Simulation summary

Q: What does r²SCAN+rVV10 give for the (010) surface of ZrIrGa2 (space group Cmcm) (9.7 Å film)?
A: The calculated band gap is 0.0 eV.

Q: What does GGA-PBEsol give for CdSeO4 (space group Pmn21, no. 31)?
A: The calculated band gap is 2.0 eV.

Task: estimate the GGA-PBEsol result for NiBi2 (space group Pa-3, no. 205).
Answer: calculated band gap 0.0 eV

Q: What does BEEF-vdW give for Zr6TeSe5 (space group P-62m, no. 189)?
A: The calculated band gap is 0.0 eV.

Q: What does GGA-PBEsol give for Au4Ag3Al (space group P4/mmm, no. 123)?
A: The calculated band gap is 0.0 eV.

Task: estimate the HISS result for the (100) surface of YCo2Si2 (space group I4/mmm) (7.7 Å film).
Answer: calculated band gap 0.0 eV

Q: What does HSE06 give for Co3CuNi4 (space group P2/m, no. 10)?
A: The calculated band gap is 0.0 eV.

Task: estimate the HSE12s result for MgAg2GeO4 (1 0 0) (space group I-4, no. 82) (d_slab = 12.5 Å).
Answer: calculated band gap 2.0 eV

Task: estimate the HSE06 result for HfVO4 (0 0 1) (space group P21/c, no. 14) (d_slab = 9.7 Å).
Answer: calculated band gap 2.3 eV

Q: What does HSE06 give for the (001) surface of Ba4AgGe (space group C2/c) (9.2 Å film)?
A: The calculated band gap is 0.0 eV.

Q: What does HISS give for pyrite-type FeTe2?
A: The calculated band gap is 1.2 eV.
As measured, FeTe2 (Pnnm) has a band gap of 0.35 eV (electrical transport).

Task: estimate the BEEF-vdW result for the (110) surface of HgF2 (space group Fm-3m) (21.5 Å film).
Answer: calculated band gap 1.2 eV